Calculated properties

Calculations on Sc3BSn [#221] with DFT-r2SCAN (remark: without LO-TO splitting) yield a highest zone-center phonon of 490 cm-1.
With SevenNet-l3i5 (machine-learned potential), we obtain for InLiO [P4/mmm] (-2.25% biaxial strain in the (001) plane, other dimensions held) (remark: without LO-TO splitting) a highest zone-center phonon of 476 cm-1.
As measured, AlN (F-43m) has a highest zone-centre phonon of 646 cm⁻¹ (film, infrared spectroscopic ellipsometry). Calculations on wurtzite AlN [#186] (-0.8% biaxial strain in the (10-10) plane) with r²SCAN+D3(BJ) (remark: without LO-TO splitting) yield a highest zone-center phonon of 757 cm-1.
With DFT-PBE, we obtain for InGaPSb [Pmm2] (remark: without LO-TO splitting) a highest zone-center phonon of 298 cm-1.
With DFT-PBEsol, we obtain for Ge3SiO8 [#65] (remark: without LO-TO splitting) a highest zone-center phonon of 845 cm-1.
Measurements on Si3N4 (P63/m) find a highest zone-centre phonon of 1047 cm⁻¹ (Raman). Calculations on β-Si3N4 [P63/m] (started as P63/m) with DFT-PBE (remark: without LO-TO splitting) yield a highest zone-center phonon of 1028 cm-1.
Experimentally, CsI (Pm-3m) has a highest zone-centre phonon of 63.71 cm⁻¹ (measured phonon dispersion). With MACE-MPA-0 (machine-learned potential), we obtain for cubic CsI (remark: without LO-TO splitting) a highest zone-center phonon of 53 cm-1.
With DFT-r2SCAN, we obtain for B1 SrTe (remark: without LO-TO splitting) a highest zone-center phonon of 117 cm-1.
With PET-OMat-S (machine-learned potential), we obtain for CoPtB [#69] (remark: doubtful: it relaxed to a cell whose proportions differ from the given one's by over 8%; without LO-TO splitting) a highest zone-center phonon of 434 cm-1.
With DFT-r2SCAN, we obtain for zinc blende BeS (-3% uniaxial strain along [001]) (remark: without LO-TO splitting) a highest zone-center phonon of 575 cm-1.
Experimentally, LiCl (Fm-3m) has a highest zone-centre phonon of 201 cm⁻¹ (film, far-infrared transmission). With DFT-PBEsol, we obtain for rock salt LiCl [#225] (+1.5% biaxial strain in the (110) plane) (remark: without LO-TO splitting) a highest zone-center phonon of 203 cm-1.
In experiments on unstrained Se (trigonal selenium, P3121), the highest zone-centre phonon is 237 cm⁻¹ (single crystal, A1, Raman). With PBE+D3(BJ), we obtain for Se [#51] (+3% biaxial strain in the (001) plane) (remark: doubtful: it relaxed to a cell whose proportions differ from the given one's by over 8%; without LO-TO splitting) a highest zone-center phonon of 174 cm-1.